Simulation summary

formula; symmetry; theory; lattice parameter a [angstrom]; unit-cell parameter c [angstrom]; experimental value
ordered Be5Hf0.5Zr0.5; P6/mmm; r²SCAN; 4.540; 6.898; -
LaPt5; P6/mmm; GGA-PBE; 5.447; 4.435; a = 5.393, c = 4.381 Å (polycrystal, X-ray diffraction)